Calculated properties

| Compound | Space group | Case | measured | Functional | Remark | Result |
|---|---|---|---|---|---|---|
| Ba3 Hf2 O9 Zr1 | P4/mmm | - | - | AM05 | - | calculated widest gap near the Fermi level 3.286 eV; calculated gap between filled and empty levels 3.286 eV |
| Ga1 Li1 Mo2 O8 | P-1 | - | - | DFT-PBEsol | - | calculated widest gap near the Fermi level 3.401 eV; calculated gap between filled and empty levels 3.401 eV |
| ScBiO2Te | Fmm2 | neutral Bi-on-Sc antisite, under -2% of biaxial strain in the (110) plane (on the ordered crystal's own axes), 25-atom cell | - | DFT-HSE06 | - | calculated widest gap near the Fermi level 1.276 eV; calculated gap between filled and empty levels 1.276 eV |
| ordered PbZr0.5Ti0.5O3 | P4mm | In-for-Pb substitution, 1 in 6 | - | DFT-HSE06 | - | calculated widest gap near the Fermi level 1.436 eV; calculated gap between filled and empty levels 1.436 eV; net spin moment of the cell 1 μB; largest spin moment on one atom 0.175 μB |
| SnSi5C6 | P3m1 | B substituting for C (site 1 of 6), 1 in 18 | - | DFT-PBEsol | - | calculated widest gap near the Fermi level 0.680 eV; calculated gap between filled and empty levels 0.000 eV |
| In3GaAl2N6 | P3m1 | - | - | DFT (LDA) | - | calculated widest gap near the Fermi level 0.318 eV; calculated gap between filled and empty levels 0.318 eV |
| BeCdHgSe3 | P3m1 | Au substituting for Hg, 1 in 4 | - | DFT-r2SCAN | doubtful: the moment doesn't fit the electron count, so bands are partly filled on this k-mesh | calculated widest gap near the Fermi level 0.394 eV; calculated gap between filled and empty levels 0.000 eV |
| Be5 O6 Zn1 | Cm | neutral Be-site vacancy (site 5 of 5), 36-atom cell | - | DFT (LDA) | - | calculated widest gap near the Fermi level 4.782 eV; calculated gap between filled and empty levels 0.000 eV |
| moissanite-6H (SiC) | - | - | band gap 3.02 eV (6H, 298 K) | AM05 | - | calculated widest gap near the Fermi level 1.898 eV; calculated gap between filled and empty levels 1.898 eV |
| Hf1 Li8 O6 | R-3 | N-for-O substitution, 16.7% N | - | HSE06@PBE | - | calculated widest gap near the Fermi level 3.685 eV; calculated gap between filled and empty levels 1.988 eV; net spin moment of the cell 1 μB; largest spin moment on one atom 0.261 μB |
| C1 Hf1 | P63mc | - | - | PBE0 | - | calculated widest gap near the Fermi level 2.235 eV; calculated gap between filled and empty levels 2.235 eV |
| ordered Hg0.5Mg0.5S | P3m1 | neutral antisite Hg on the Mg sublattice, 36-atom cell | - | DFT-PBEsol | - | calculated widest gap near the Fermi level 0.582 eV; calculated gap between filled and empty levels 0.582 eV |
| Li4SiO4 | P-1 | - | - | PBE+D3 | - | calculated widest gap near the Fermi level 4.888 eV; calculated gap between filled and empty levels 4.888 eV |
| NaInSe2 | R-3m | - | - | HSEsol | - | calculated widest gap near the Fermi level 1.819 eV; calculated gap between filled and empty levels 1.819 eV |
| ordered Si0.5Ge0.5 | Pm | Sb-for-Ge substitution (site 4 of 6), 16.7% Sb | Si0.5Ge0.5 (alloy, amorphous): optical gap 1.43 eV (film, hydrogenated a-Si,Ge:H, about 50 at.% Ge, magnetron sputtered, Tauc plot) | DFT-PBE | - | calculated widest gap near the Fermi level 0.433 eV; calculated gap between filled and empty levels 0.000 eV |
| ordered Al0.75Ga0.25N | P3m1 | - | Al0.75Ga0.25N (alloy, wurtzite, P63mc): band gap 5.25 eV (film, 300 K, deep-UV photoluminescence) | DFT-HSE06 | - | calculated widest gap near the Fermi level 4.461 eV; calculated gap between filled and empty levels 4.461 eV |
| Hf3Ge3N8 | R3 | neutral N vacancy (next to 1 Ge and 2 Hf), 28-atom cell | - | DFT-PBEsol | - | calculated widest gap near the Fermi level 1.133 eV; calculated gap between filled and empty levels 0.102 eV |
| Cs2 Se3 Si1 | C2/m | Al-for-Si substitution, 25% Al | - | HSEsol | doubtful: the moment doesn't fit the electron count, so bands are partly filled on this k-mesh | calculated widest gap near the Fermi level 2.919 eV; calculated gap between filled and empty levels 0.000 eV; net spin moment of the cell 0.503 μB; largest spin moment on one atom 0.215 μB |
| Al1 Ga5 N6 | Cm | neutral Al interstitial, 24-atom cell | - | DFT (LDA) | - | calculated widest gap near the Fermi level 1.086 eV; calculated gap between filled and empty levels 0.000 eV |
| ordered ScIn0.5Ga0.5O3 | P-3m1 | neutral Ga interstitial, 30-atom cell | - | DFT-PBE | - | calculated widest gap near the Fermi level 2.008 eV; calculated gap between filled and empty levels 0.000 eV |
| Al1 Ga1 O3 | - | Sn-for-Ga substitution in a sheet, 1 in 7 | - | DFT-PBEsol | doubtful: the moment doesn't fit the electron count, so bands are partly filled on this k-mesh | calculated widest gap near the Fermi level 1.008 eV; calculated gap between filled and empty levels 0.000 eV |
| ordered KMg0.5Zn0.5F3 | I4/mmm | Cs-for-K substitution, 1 in 6 | - | PBE+D4 | - | calculated widest gap near the Fermi level 5.407 eV; calculated gap between filled and empty levels 5.407 eV |
| ordered In0.5Al1.5O3 | R3 | Zn-for-In substitution, 1 in 4 | - | DFT (LDA) | - | calculated widest gap near the Fermi level 3.717 eV; calculated gap between filled and empty levels 0.000 eV |
| O5 Ta1 V1 | P21/m | - | - | DFT-HSE06 | - | calculated widest gap near the Fermi level 2.971 eV; calculated gap between filled and empty levels 2.971 eV |